Simulation summary

Task: estimate the HSE12s result for Cu4NbTi4W3 (P-1).
Answer: computed bandgap energy 0.00 eV

Q: What does LDA give for XeN2O4F2 (P-1)?
A: The computed bandgap energy is 2.06 eV.

Q: What does N12 give for SnTi2 (P63/mmc) (biaxially strained by -1.2% in the (10-10) plane)?
A: The volume per atom is 17.4 Å³ per atom.
As measured, unstrained SnTi2 (P63/mmc) has a volume of 17.81 Å³/atom (diffraction).

Q: What does r2SCAN give for Mg2Pb2S7Zn3 (Cm) (at the lattice parameters of Mg2Cd2Zn3S7)?
A: The mean nearest-neighbour (NN) spacing is 2.389 Å and the average Pb-site bond length (4 nearest neighbors) is 2.853 Å.

Q: What does r2SCAN give for Al4As5In2Sb (P3m1)?
A: The directional harmonic mean hole mass ⟨1/mh*⟩⁻¹ is 0.238 m_e.

Q: What does r2SCAN give for C2Ge2TiZr3 (P3m1)?
A: The ΔHf is -0.90 eV per atom.

Q: What does HSE06 give for SSe4Te5Zr5 (P3m1)?
A: The N(E) within ~0.4 eV of EF is 0.192 states/eV per atom.

Q: What does PBEsol give for BiInSe2 (C2/c)?
A: The volume per atom is 27.8 Å³ per atom.

Q: What does DD-RSH-CAM give for AsMnNaO4 (I-4) (collinear up-up-down state)?
A: The magnetization M is 0.24 μB/atom.

Q: What does MS-B86bl give for CdPbSeTe (P4/nmm) (at 2 GPa) (remark: doubtful)?
A: The power reflection coefficient at 589 nm is 56.04 %, the n at 589 nm is 5.034 and the extinction coefficient at 589 nm is 3.066.

Q: What does PET-OMAD-S (machine-learned potential) give for Al2N3Sc (Amm2)?
A: The ΔHf is -1.49 eV per atom.

Q: What does CAM-B3LYP give for As4In2MgSn (Aem2) (remark: doubtful: it includes the strain energy of another functional's geometry)?
A: The energy relative to the ordered I-42m structure is 12.46 meV atom⁻¹.

Q: What does PBEsol give for Br5CrTi (Immm) (remark: without LO-TO splitting)?
A: The highest phonon wavenumber at q = 0 (without LO–TO splitting) is 285 cm^-1.

Q: What does HSE06+D3 give for Sn2S3Se (Pm)?
A: The volume per atom is 24.6 Å³ per atom.

Q: What does HSE06 give for Hf5Zn3 (P4/mmm)?
A: The computed bandgap energy is 0.00 eV.

Q: What does MACE-MPA-0+D3(BJ) (machine-learned potential) give for Ga3In5SSe7 (P3m1) (biaxially strained by +1.6% in the (0001) plane)?
A: The elastic strain energy is 4.118 meV atom⁻¹ and the mean in-plane normal stress in the tension-positive convention is 1.437 GPa.

Q: What does MACE-MPA-0 (machine-learned potential) give for AlSc2Zn (P4/mmm)?
A: The volume per atom is 19.1 Å³ per atom.

Task: estimate the rev-vdW-DF2 result for CuAs2O6 (P-1).
Answer: magnetization M 0.11 μB/atom

Q: What does HSE06 give for Ba3Ga2O6 (R-3c)?
A: The computed bandgap energy is 4.28 eV.

Task: estimate the r2SCAN result for cubic double perovskite BYNO (biaxially strained by +0.8% in the (001) plane).
Answer: computed bandgap energy 3.46 eV
In experiments on unstrained Ba2YNbO6 (Fm-3m), the band gap is 3.8 eV (powder, diffuse reflectance).

Q: What does r²SCAN+D3(BJ) give for C6H6N2OTe2 (P21) (remark: doubtful)?
A: The electron band mass is 6.89 m_e.

Q: What does HSE06 give for Au3SbSr4 (I4/mmm) (biaxially strained by +1% in the (001) plane)?
A: The volume per atom is 30.1 Å³ per atom.

Task: estimate the r²SCAN+D3(BJ) result for Ga4In2S3Te3 (Cm) (sheared by +4.5% between the [010] and [001] axes).
Answer: elastic strain energy 1.861 meV atom⁻¹ and τ 0.490 GPa

Task: estimate the MACE-MPA-0 (machine-learned potential) result for BaGaPd2 (R-3m) (biaxially strained by -1% in the (0001) plane).
Answer: volume per atom 23.9 Å³ per atom

Task: estimate the PET-MAD-S 1.6 (machine-learned potential) result for Ag3NbS3Te (R3m).
Answer: ΔHf -0.52 eV per atom

Q: What does r2SCAN give for BaCa2Cu2Si2 (R-3m)?
A: The ρ is 3.556 g cm⁻³, the mean nearest-neighbour (NN) spacing is 2.735 Å, the a-axis lattice constant is 4.177 Å, the c lattice constant is 37.16 Å and the average Si-site bond length (3 nearest neighbors) is 2.411 Å.

Task: estimate the LDA result for CClF3 (Cmc21).
Answer: volume per atom 13.7 Å³ per atom

Q: What does r2SCAN give for Mg5ZnS4Te2 (P3m1)?
A: The volume per atom is 25.4 Å³ per atom.

Q: What does PBEsol give for C2Nb2SiTa2 (R3m) (R3m ordering, 21% unlike pairs)?
A: The ΔHf is -0.51 eV per atom.

Task: estimate the rev-vdW-DF2 result for TiGe (P213).
Answer: N(E) within ~0.2 eV of EF 0.993 states/eV per atom

Q: What does HSE06 give for Au3GeLa4 (Pmm2)?
A: The Debye temperature from elastic constants is 153.2 K.

Task: estimate the PBEsol+DMFT result for B20 CrGe (P213) (+1.5% uniaxial strain along [111], other dimensions held).
Answer: largest persistent d-electron local moment in the paramagnet 1.005 Bohr magnetons, maximum instantaneous local moment of a d shell 2.244 Bohr magnetons and quasiparticle mass enhancement 2.065